{"compound": "PtTa", "space_group": "Cmcm", "system": "under biaxial strain of -3% in the (010) plane", "method": "EAM (force field)", "wavenumber of the lowest-lying optical phonon at the Brillouin zone centre (negative if imaginary) [cm^-1]": 17.23}
{"compound": "CuW", "space_group": "P6_3/mmc", "system": "with the lattice vectors of NbCu", "method": "HISS", "DOS within ~0.2 eV of EF [states/eV per atom]": 0.924, "average vF [10⁵ m/s]": 3.352}
{"compound": "Ta3GaC2", "space_group": "P63/mmc", "method": "PBEsol", "bulk modulus B [GPa]": 244}
{"compound": "TlCl2Br", "space_group": "Cm", "method": "PET-OMat-S+D3(BJ) (machine-learned potential)", "GH [GPa]": 5.99, "Hill-averaged Young's modulus [GPa]": 15.49, "VRH Poisson's ratio": 0.293}
{"compound": "Mg2Ge2PBi3", "space_group": "C2", "method": "PBEsol", "average volume per atom [Å^3/atom]": 30.3}
{"compound": "V3B4", "space_group": "Immm", "system": "ε_[100] = -2%, uniaxial", "method": "HISS", "theoretical E_gap [eV]": 0.00}
{"compound": "Al5InAsSb5", "space_group": "P3m1", "method": "PET-MAD-S 1.6 (machine-learned potential)", "average volume per atom [Å^3/atom]": 29.3}
{"compound": "InSbS3", "space_group": "C2/m", "method": "rVV10", "average volume per atom [Å^3/atom]": 25.3}
{"compound": "ordered GaTe0.5Se0.5", "space_group": "P-6m2", "method": "DD-RSH-CAM", "theoretical Eg^dir [eV]": 1.240, "measured": "GaTe0.5Se0.5 (alloy, monoclinic, C2/m): band gap = 1.8 eV (nanostructure, photoluminescence)"}
{"compound": "Rb2CsI3", "space_group": "P-3m1", "method": "PBEsol", "hole eff. mass (directional harmonic avg.) [mₑ]": 1.083, "GH [GPa]": 4.97, "Hill-averaged Young's modulus [GPa]": 12.90, "elastic modulus C11 [GPa]": 17.00, "elastic modulus C12 [GPa]": 5.87}
{"compound": "Nb4CP2N", "space_group": "P-3m1", "method": "PET-OMat-S (machine-learned potential)", "ΔEf [eV/atom]": -0.82}
{"compound": "NiPtRuW", "space_group": "I-4m2", "method": "r2SCAN", "basal-plane ρλ [10⁻¹⁶ Ω m²]": 12.43, "c-axis resistivity–mean free path product [10⁻¹⁶ Ω m²]": 8.013}
{"compound": "ZrSi2C3", "space_group": "Pmm2", "method": "PET-MAD-S 1.6 (machine-learned potential)", "bulk modulus B [GPa]": 179}
{"compound": "HfCo2Si2", "space_group": "I4/mmm", "system": "under biaxial strain of -0.75% in the (100) plane", "method": "r2SCAN", "average volume per atom [Å^3/atom]": 12.9}
{"compound": "AuCrLu2C", "space_group": "P4/mmm", "system": "pressurized to 4 GPa", "method": "HSE06", "remark": "doubtful: differences from other cells or methods may come from unequal k-meshes, smearings or other settings", "highest spin moment of any atom [Bohr magnetons]": 2.643}
{"compound": "SnInNi2", "space_group": "P-6m2", "method": "PBEsol", "remark": "doubtful", "ΔH_mix relative to NiSn (P63/mmc) and NiIn (P63/mmc) [meV atom⁻¹]": -4.808}